Formula  Space group  Case  Functional  Remark  Highest-frequency Γ mode without LO–TO splitting [1/cm]  measured
rhombohedral AlGa4PAs4  R3m  biaxial ε_∥ = -0.75%, (0001) plane  HSE06 hybrid DFT  without LO-TO splitting  442  -
monoclinic NiV4  C2/m  biaxial ε_∥ = +3%, (001) plane  MEAM (force field)  without LO-TO splitting  282  -
ReO3-type ZrCaF6  -  -  DFT (PBEsol)  without LO-TO splitting  622  highest zone-centre phonon 637 cm⁻¹ (powder, 295 K, micro-Raman)
trigonal K6O2Te  P-31m  with the lattice vectors of K6O2Se  SevenNet-l3i5 (machine-learned potential)  without LO-TO splitting  310  -
rhombohedral Al4HgAs4Se  R3m  with the lattice vectors of HgGa4As4Se  DFT (PBEsol)  without LO-TO splitting  385  -
trigonal ordered Zn0.5Hg0.5Te  P3m1  -  DFT (PBEsol)  without LO-TO splitting  181  -
hexagonal Al3Cu2PtZr3  P-62m  -  HSE06 hybrid DFT  without LO-TO splitting  352  -
cubic LuBa2PO6  Fm-3m  -  HISS+SOC  without LO-TO splitting  812  -
ZnHg5Se2Te4  Cm  at 2 GPa  Stillinger-Weber (force field)  without LO-TO splitting  297  -
MgAuIn  F-43m  -  optPBE-vdW  without LO-TO splitting  191  -
hexagonal Zr2S  P63/mmc  +1.5% uniaxial deformation along [0001]  DFT (PBEsol)  without LO-TO splitting  322  -
LaLuCo2Si2  Imma  -  DFT (PBEsol)  without LO-TO splitting  385  -
tetragonal Cd2MgBeTe4  P-42m  biaxial ε_∥ = +1.6%, (001) plane  DFT (PBEsol)  without LO-TO splitting  404  -
WP2  C2/m  -  DFT (PBEsol)  without LO-TO splitting  490  highest zone-centre phonon 508 cm⁻¹ (single crystal, Raman scattering)
ScPtGa  P63/mmc  on the lattice of TiPtGa  MACE-MPA-0 (machine-learned potential)  without LO-TO splitting  322  -
orthorhombic GaAu3Ba2  Pmm2  -  HSE06 hybrid DFT  without LO-TO splitting  167  -
hexagonal LiAgNaSb  P63mc  biaxial ε_∥ = +1%, (0001) plane  WC  without LO-TO splitting  330  -
trigonal TlSrCsI6  P312  with the lattice vectors of CsSrInI6  r2SCAN meta-GGA  without LO-TO splitting  133  -
cubic CdPo  F-43m  -  DFT (PBEsol)  without LO-TO splitting  124  -
tetragonal HfBaN2  I-42d  -  r2SCAN meta-GGA  without LO-TO splitting  818  -
Sc2C  P-3m1  -  r2SCAN+D3(BJ)  without LO-TO splitting  485  -
tetragonal In2Ir  I4/mcm  -  r2SCAN meta-GGA  without LO-TO splitting  200  -
Zr3Hg  Pm-3n  -  PET-OMAD-S (machine-learned potential)  without LO-TO splitting  224  -
monoclinic GaIn5  C2/m  -  DFT (PBEsol)  without LO-TO splitting  128  -
orthorhombic NiCoTaHf  Amm2  -  HSE06 hybrid DFT  without LO-TO splitting  249  -
Cs2Sn2Cl5I  Amm2  +2% biaxial strain in the (001) plane, other dimensions held  r2SCAN meta-GGA  without LO-TO splitting  266  -
trigonal ThCu2Sb2  P-3m1  -  DFT-LDA  without LO-TO splitting  225  -
orthorhombic CoSi  Immm  with the lattice vectors of RuSi  DFT (PBEsol)  doubtful: differences from other cells or methods may come from unequal k-meshes, smearings or other settings; without LO-TO splitting  444  unstrained CoSi (B20 cubic, P213): highest zone-centre phonon 423.4 cm⁻¹ (single crystal, 40 K, inelastic neutron scattering)
monoclinic InK4I3Br2  C2/m  +2% uniaxial deformation along [010]  DFT (PBEsol)  without LO-TO splitting  125  -
MnRh2Ga  Fm-3m  -  HSE06 hybrid DFT  without LO-TO splitting  247  -
tetragonal GaIn2PSb2  P-4m2  with the lattice vectors of In2GaAsSb2  r2SCAN meta-GGA  without LO-TO splitting  289  -
rhombohedral AlIrF6  R-3  -  r2SCAN meta-GGA  without LO-TO splitting  668  -